LaCoSb₂ [P4/nmm], (101)-oriented surface, d_slab = 8.0 Å by HSE03 -> calculated energy band gap 0.00 eV
Fe₂Ge [P6̄2m] by PBEsol -> calculated energy band gap 0.00 eV
SnSSe [C2/m], sheet, 1 monolayer by HSE06+D3 -> calculated energy band gap 1.67 eV; vs experimental value: SnSSe (alloy, P-3m1): band gap 1.59 eV (nanostructure, diffuse reflectance)
WIr2Ga [P4/mmm] by r2SCAN -> calculated energy band gap 0.00 eV
LaSbO₄ [C2/c], (001)-oriented surface, d_slab = 4.1 Å by HISS -> calculated energy band gap 4.56 eV
Al₂Te₅ [P1̄] by TASK -> calculated energy band gap 1.82 eV
Ta5W [P4/mmm] by HSE06 -> calculated energy band gap 0.00 eV
V₂Ni₁₃ [P1̄] by HSE06 -> calculated energy band gap 0.00 eV
Pd₂AuCu₂ [C2/m], (001)-oriented surface, d_slab = 12.9 Å by WC -> calculated energy band gap 0.00 eV
Sb₂Se₅ [C2/m] by LDA -> calculated energy band gap 0.26 eV
Ti6Sn2O [P-3m1] by LDA -> calculated energy band gap 0.00 eV
Sn3PbSi2 [I-4m2] by PBEsol+D3 -> calculated energy band gap 0.00 eV
InGa₃P₃Sb [Pm] by PBEsol -> calculated energy band gap 0.00 eV
BaMgAgGa [R3m], (112̄0)-oriented surface, d_slab = 9.4 Å by TM -> calculated energy band gap 0.00 eV
MgPtPdGe [F4̄3m], (110)-oriented surface, d_slab = 4.4 Å by HSE06 -> calculated energy band gap 0.00 eV
PdNiCu2 [R-3m], (11-20) surface, 5.2 Å film by HSEsol -> calculated energy band gap 0.00 eV